Computed values

compound  symmetry  system  theory  remark  cell volume per atom [Å^3/atom]  expt.
Ti3InO  Cmcm  at 6 GPa  PET-MAD-S 1.6 (machine-learned potential)  -  14  -
trigonal Ta2VSnSe8  P3m1, trigonal  uniaxial strain ε = -3% along [11-20]  rev-vdW-DF2  -  22  -
monoclinic Mg2Pb4I11Br  Pm, monoclinic  -  r²SCAN+rVV10  -  39  -
orthorhombic YFeC2  Amm2, orthorhombic  -  DFT (r2SCAN)  doubtful  12  -
tetragonal Ba2GaNbO6  P4/mmm, tetragonal  uniaxial strain ε = -2.4% along [100]  r²SCAN+D3(BJ)-ATM  -  13  -
orthorhombic LiAgCu4Ga2S8  Amm2, orthorhombic  -  DFT (r2SCAN)  -  19  -
Ga4Te2SeS  Pm  -1% uniaxial strain along [010]  r²SCAN+D3(BJ)  -  27  -
orthorhombic VPd4Au3  Fmmm, orthorhombic  (001)-plane biaxial strain: -1%  DFT (PBEsol)  -  15  -
orthorhombic V11Co  Immm, orthorhombic  uniaxial strain ε = -1.2% along [001]  hybrid DFT (HSE06)  -  13  -
orthorhombic Sc3Hf2ZrIr6  Cmmm, orthorhombic  -  MACE-MPA-0 (machine-learned potential)  doubtful: it relaxed to a cell whose proportions differ from the given one's by over 8%  17  -
Fe2P-type Pd2Ge  -  -  MS2  -  15  -
CrB-type VB  Cmcm, orthorhombic  -  DFT (PBEsol)  -  9  volume = 9.43 Å³/atom (diffraction)